First-principles data

Task: estimate the PBE result for the (100) surface plane of ordered Hf0.5Ti0.5O2 (I-4m2) (3.9 Å film).
Answer: electron affinity (EA) 3.58 eV

Q: What does LDA give for the (100) surface plane of GeSi2 (C2/m) (17.5 Å film, hydrogen-capped)?
A: The electron affinity (EA) is 3.96 eV.

Q: What does RPBE give for the (010) surface plane of cotunnite-type calcium dihydride (Pnma) (7.1 Å film)?
A: The ionisation energy is 4.30 eV.

Measurements on AlN (P63mc) find a band gap of 6.0 eV (hexagonal).
Q: What does HSE06@PBE give for wurtzite AlN (P63mc)?
A: The calculated direct band gap is 5.721 eV.

Task: estimate the HSE06 result for a Si_Sb center in In2AlAs2Sb (P3m1) (under -1.6% of biaxial strain in the (0001) plane (on the ordered crystal's own axes), 1 in 4) (remark: doubtful).
Answer: net spin magnetization integrated over the cell 0.000 μB and highest spin magnetic moment among all atomic sites 0.000 μB

Task: estimate the HSE06 result for the (0001) surface of beta-Si3N4 (P63/m) (4.4 Å film).
Answer: ionisation energy 6.64 eV

Measurements on BN (F-43m) find a volume of 5.91 Å³/atom (diffraction).
Task: estimate the LDA result for BN (boron nitride) (P-6m2).
Answer: atomic volume 8.5 A^3/atom

As measured, In (I4/mmm) has a work function of 4.09 eV (polycrystal, photoelectric effect).
Task: estimate the PBE result for the (110) surface of In (Im-3m) (8.1 Å film).
Answer: workfunction 3.90 eV

Task: estimate the LDA result for CdHgSeTe (P3m1).
Answer: atomic volume 30.6 A^3/atom

When InBi (P4/nmm) is measured, the volume is 29.88 Å³/atom (diffraction).
Task: estimate the PET-MAD-S 1.6 (machine-learned potential) result for InBi (indium monobismuthide) (P63/mmc) (remark: doubtful: it relaxed to a cell whose proportions differ from the given one's by over 8%).
Answer: atomic volume 31.3 A^3/atom

Q: What does PBEsol give for a Va_O⁰ center (next to 2 Si) in HfSiO4 (hafnium(IV) silicate) (Cmmm) (24-atom cell, from the pure elements)?
A: The ΔE_f is 5.49 eV.

Task: estimate the rev-vdW-DF2 result for a 2D sheet of Sn2Ge2S3Te (Pm) (2 layers) (remark: doubtful: the gap is so narrow that the bands may be inverted).
Answer: CBM effective mass 0.23 m_e